Simulation summary

[HSE06@PBE] trigonal Hf3LaPbLiO9 (space group P3m1, No. 156): calculated E_gap = 6.0 eV
[DFT-PBE] orthorhombic Nb2TaC3 (space group Amm2, No. 38), at the lattice parameters of TaNb2N3: calculated E_gap = 0.0 eV
[DFT (LDA)] NaCl-type tin antimonide, +3% biaxial (001) strain at constant perpendicular cell length: calculated E_gap = 0.0 eV; vs lab value: unstrained SnSb (phase not stated): band gap 0 eV (a metal, no gap)
[DFT-PBEsol] KNbO3 (space group Pm-3m), +1% biaxial strain in the (001) plane: calculated E_gap = 1.5 eV
[DFT-PBE] NiAs-type MnSb (space group P63/mmc), +1% biaxial strain in the (0001) plane: calculated E_gap = 0.0 eV
[vdW-DF-cx] orthorhombic zinc germanium nitride (space group Ima2, No. 46): calculated E_gap = 0.0 eV; vs lab value: ZnGeN2 (Pna21): band gap 3.2 eV (powder, diffuse reflectance at room temperature)
[vdW-DF-cx] tetragonal Ni3Co3Fe2 (space group P4mm, No. 99), ε_[110] = -2.25%, uniaxial: calculated E_gap = 0.0 eV
[DFT (LDA)] B2 MgTm (space group Pm-3m, No. 221): calculated E_gap = 0.0 eV